Simulation summary

Bi2TeS2 (P321, No. 150)
functional: HSE06
calculated E_gap: 1.30 eV

3R-NbS2
functional: r2SCAN+D4
incompressibility: 48 GPa
experimental value: bulk modulus = 57 GPa (3-layer polytype, powder X-ray diffraction in a diamond anvil cell to 14 GPa)

(3-1-21)-oriented MgTi6Ru7 surface (R-3, No. 148)
functional: r2SCAN
WF: 3.85 eV

KNd2Co2Si2 (P4/nmm, No. 129)
functional: r2SCAN+rVV10
E_f: -0.52 eV per atom

PdTlPb (Fmmm, No. 69)
functional: r2SCAN
E_f: -0.19 eV per atom

NaBaSr2GaSbAsTe2 (P2_1/c, No. 14)
functional: r2SCAN+rVV10
E_f: -1.33 eV per atom

(112)-oriented Pd3Hg surface (I4/mmm, No. 139)
functional: RPBE
DFT (RPBE) adsorption energy for O*: 1.64 eV
RPBE adsorption energy of OH: 0.77 eV
ΔE_O* − ΔE_OH* from RPBE: 0.86 eV

(101)-oriented MgGaAlSnN4 surface (P-42_1c, No. 114)
functional: r2SCAN
ionisation energy: 5.03 eV

CsRb2Cu3(AsO4)2 (R-3m, No. 166)
functional: r2SCAN
mass density: 4.42 g/cc
energy relative to competing phases: 17 meV atom⁻¹
cohesion energy: 4.05 eV per atom

Ag4Bi2O5 (Pnna, No. 52)
functional: HSE06
calculated minimum direct energy gap: 3.01 eV
calculated band gap with SOC: 2.86 eV
mass density: 8.03 g/cc
energy relative to competing phases: 10 meV atom⁻¹

Sn4TeSe3 (P2_13, No. 198)
functional: r2SCAN+rVV10
incompressibility: 24 GPa

EuBi11O11(SO3)6F (P1)
functional: HSE06
calculated E_gap: 0.59 eV